Calculated properties

Ba2CaSe3 [P-3m1, no. 164]; PBEsol; formation energy per atom -2.0 eV atom⁻¹
lanthanum indium oxide (LaInO3) [P63/mmc, no. 194], pressure: 16 GPa; PBEsol; atomic volume 14 Å³/atom; vs expt.: LaInO3 (Pnma) at ambient pressure: volume = 13.97 Å³/atom (295 K, diffraction)
ordered PbCdSe0.5S0.5Te [Pm, no. 6]; PBEsol; bulk modulus B 52 GPa
HgCdSSe [P63mc]; HSE06; atomic volume 27 Å³/atom
MnRu2Sn [Fm-3m, no. 225]; HSE06 (remark: not the ground state); formation energy per atom -0.3 eV atom⁻¹
ordered W0.375Mo0.625 [P-4m2, no. 115]; PBEsol; atomic volume 15 Å³/atom
Rb2AgRhH6 [P-3m1, no. 164]; AM05; calculated energy band gap 2.4 eV
Cd5ZnS4Se2 [Pmm2, no. 25]; SCAN (remark: doubtful: it includes the strain energy of another functional's geometry); formation energy per atom -0.8 eV atom⁻¹